formula	space group	case	experiment	theory	remark	computed lowest direct bandgap [eV]
AsPO2F6	P-1	-	-	r2SCAN+rVV10	-	5.726
Cd3 O8 Zn5	P3m1, No. 156	at the lattice parameters of Mg3Zn5O8	-	HSE03	-	0.886
Hg1 Mg2 Se5 Zn2	R3m, No. 160	-	-	RS-DDH	-	1.680
Al4 Ga1 N5	Imm2, No. 44	under uniaxial strain of -0.5% in the [100] direction	-	LDA	-	3.158
As3 In5 P2	I-4m2, No. 119	-	As3 In5 P2 (alloy, F-43m): band gap = 0.79 eV (film, 77 K, photoluminescence)	HSE06	-	0.738
MgTl2SiTe4	I-42m	-3% uniaxial strain along [100]	-	AM05	-	0.554
S1 Se4 Zn5	R3m, No. 160	-	ZnS0.2Se0.8 (P63mc): band gap = 2.84 eV (nanostructure, UV-vis absorption edge)	sX-LDA	-	2.300
Si5 Sn1	I-4m2, No. 119	pressure: 1.5 GPa	-	LDA	doubtful: the gap is so narrow that the bands may be crossed or inverted	0.150